With MACE-MPA-0 (machine-learned potential), we obtain for Ti$_6$ZnSn (space group P4/mmm) (uniaxial strain ε = -1% along [001]) a volume of 17.1 Å3/atom.

Calculations on TaNbWMo (space group F-43m) (+0.75% uniaxial strain along [001]) with SevenNet-l3i5 (machine-learned potential) yield a volume of 17.1 Å3/atom.

With SevenNet-l3i5 (machine-learned potential), we obtain for CaGaPb (space group P63/mmc) a volume of 27.4 Å3/atom.

Calculations on Mo$_3$Co$_2$Cu$_3$ (space group R32) with MACE-MPA-0 (machine-learned potential) yield a volume of 13.3 Å3/atom.

Calculations on gadolinium arsenate (space group I4$_1$/a) with DFT (PBEsol) yield a volume of 11.9 Å3/atom.

With BEEF-vdW, we obtain for CO2 (space group Pbcn) a volume of 16.3 Å3/atom. When CO2 (Pa-3) is measured, the volume is 14.82 Å³/atom (150 K, diffraction).

Calculations on La$_2$OSeF$_2$ (space group R$\bar{3}$m) (at 12 GPa) with r2SCAN meta-GGA yield a volume of 16.7 Å3/atom.

With r2SCAN meta-GGA, we obtain for Pb$_3$CdS$_4$ (space group P$\bar{4}$3m) a volume of 33.1 Å3/atom.

Calculations on Mg$_4$Zn$_3$O$_7$ (space group R3m) (-4.5% biaxial strain parallel to (11$\bar{2}$0)) with rigid-ion Morse (force field) yield a volume of 8.8 Å3/atom.

Calculations on MgCrF$_5$ (space group C2/c) (FM configuration) with DFT (PBEsol) yield a volume of 11.9 Å3/atom.

With BEEF-vdW, we obtain for LaNi2Sb2 (space group I4/mmm) a volume of 21.2 Å3/atom.

Calculations on MgPbZn2Se2S2 (space group Cm) with DFT (PBEsol) yield a volume of 22.6 Å3/atom.

With DFT (PBEsol), we obtain for MoFeB$_2$ (space group Pnma) a volume of 9.1 Å3/atom.

Calculations on In$_6$Al$_2$O (space group Fm$\bar{3}$m) with DFT (PBEsol) yield a volume of 22.2 Å3/atom.

With HSE06 hybrid DFT, we obtain for La$_2$Pd$_4$Al$_3$Si (space group P$\bar{4}$m2) (+1.6% biaxial strain parallel to (100)) a volume of 19.6 Å3/atom.

With PBEsol+U, we obtain for nickel selenate (space group Cmcm) (remark: not the ground state) a volume of 11.5 Å3/atom. Experimentally, it has a volume of 11.58 Å³/atom (diffraction).